1. Ni2PtFe3 in P4/mmm, no. 123: HSE06 net magnetic moment 1.92 μB per atom
2. barium metavanadate (BaV2O6) in P21/c, no. 14, (0 1 0) surface plane, slab thickness = 5.3 Å: LDA+U electron affinity 3.54 eV
3. GaAl5N4P2 in Cm: DD-r2SCANH computed widest gap near the Fermi level 1.564 eV, computed gap between filled and empty levels 1.564 eV
4. NiC2O4 in P21/c, Co substituting for Ni, 1 in 4: r2SCAN+rVV10 (remark: not the ground state) net spin moment of the cell 9 μB, largest spin moment on one atom 2.645 μB
5. Co7Cr in Fm-3m, no. 225, point defect V(Co)^0 (next to 10 Co and 2 Cr), calculated in a cell of 32 atoms: PBEsol (remark: doubtful) density of states within about 0.4 eV of the Fermi level 1.335 states/eV per atom, spin polarisation near the Fermi level -41.75 %, net spin moment of the cell 27.8 μB, largest spin moment on one atom 1.718 μB
6. Ti3Si5C8 in R3m, no. 160: HSE06 lattice constant a 3.147 Å, lattice constant c 63.00 Å
7. Pd9Au2Ag in P4/mmm, neutral Pd vacancy (site 4 of 4), 24-atom cell: r2SCAN density of states within about 0.4 eV of the Fermi level 1.147 states/eV per atom
8. Hf2Pt2Se5Te3 in Pm, Cl substituting for Se (site 3 of 5), 1 in 10: r2SCAN+D3(BJ) lattice constant a 6.277 Å, lattice constant b 3.782 Å, lattice constant c 12.74 Å, mean distance from the doped site to its 3 nearest neighbours 2.830 Å, change in volume per atom 0.111 %
9. PdMo2V3 in P4/mmm, no. 123, point defect Mo(V)^0 (next to 8 Mo and 6 V), 24-atom cell, μ_i = μ_i(pure element): vdW-DF-cx (remark: doubtful: it includes the strain energy of another functional's geometry) formation energy 0.21 eV
10. SnNi2Te2 in P63/mmc, no. 194: LDA density of states within about 0.2 eV of the Fermi level 0.623 states/eV per atom
11. La4Al3GaO12 in P-1: AM05 (remark: doubtful: it includes the strain energy of another functional's geometry) energy of mixing from LaGaO3 and LaAlO3 in the Pnma structure 4.883 meV/atom
12. SnPd5 in C2/m, no. 12, point defect Pt(Pd) (site 3 of 3), 1/30 substitution: PBEsol substitution energy 0.15 eV
13. InAl2Cu2Ni2 in Amm2, no. 38: HSE06 density of states within about 0.4 eV of the Fermi level 0.255 states/eV per atom
14. GaIn5P6 in C2, no. 5: SevenNet-0 (machine-learned potential) formation energy -0.24 eV per atom
15. AgGaSe2 in Pna21: HSE06 formation energy -0.58 eV per atom [experiment: AgGaSe2 (I-42d): formation enthalpy = -239.4 kJ/mol, or -0.6203 eV/atom (298 K, EMF)]
16. Ga2PAs (0 1 0) surface in P21/m, no. 11, slab thickness = 13.7 Å: PBEsol computed band gap 0.51 eV [experiment: bulk GaP0.5As0.5 (alloy, F-43m): band gap = 2.05 eV]
17. SnMn3Ge2 in P6/mmm, no. 191, point defect Cd(Sn), 1/6 substitution: PET-OMat-S (machine-learned potential) substitution energy 0.89 eV
18. GaIn2Sc2N5 (1 1 0) surface in C2/m, no. 12, slab thickness = 12.1 Å: PBEsol electron affinity 3.51 eV
19. BaGeAs, (11-20) film, about 9 Å thick, with P for the outermost As: LDA+SOC work function 3.30 eV
20. GdTe2 in P4/nmm, (100) surface, 6.6 Å film: HISS computed band gap 0.00 eV
21. InPt2Sc2 in P4/mbm, no. 127: PET-OMat-S (machine-learned potential) (remark: without LO-TO splitting) highest zone-center phonon frequency 264 cm⁻¹
22. lanthanum stannate (La2Sn2O7) in Fd-3m, no. 227, point defect H(O) (next to 4 La), 1/28 substitution: SevenNet-l3i5+D3(BJ) (machine-learned potential) substitution energy 4.57 eV
23. Au5Pt5Ba2 in Pmmm, no. 47: r2SCAN density of states within about 0.4 eV of the Fermi level 0.428 states/eV per atom
24. SnTi4C2P in P-6m2, no. 187: rev-vdW-DF2 density of states within about 0.4 eV of the Fermi level 0.402 states/eV per atom
25. Zr3InC in C2/m: r2SCAN lattice constant a 10.80 Å, lattice constant b 4.734 Å, lattice constant c 8.243 Å
26. TlCaI3 in P21/m, no. 11, atomically thin sheet, 2-layer: rVV10 computed smallest direct gap 3.017 eV
27. gallium(II) sulfide (GaS) in R-3m, no. 166, point defect Cr(S), with 7.14% chromium: LDA computed widest gap near the Fermi level 0.473 eV, computed gap between filled and empty levels 0.000 eV [experiment: GaS (3-layer polytype, R-3m): band gap = 2.55 eV (film, room-temperature photoluminescence)]
28. Ag4Au4Pt in I4/mmm, no. 139: SOGGA computed band gap 0.00 eV
29. Zn3AgPt12 in P4/mmm, no. 123: PBEsol density of states within about 0.4 eV of the Fermi level 0.772 states/eV per atom
30. CoAg3Cu2 in C2/m, (100) surface, 8.2 Å film: r2SCAN surface energy 1.30 J/m²
31. 4Hb-TaSe2 in P63/mmc: rVV10 (remark: doubtful: the cell may not be fully relaxed) lattice constant c 25.32 Å [experiment: a = 3.46, c = 25.18 Å (4H(b))]
32. LaNiCuAl2 in P4/nmm, (100) surface, 4.2 Å film: PBEsol (remark: doubtful) density of states within about 0.2 eV of the Fermi level 0.737 states/eV per atom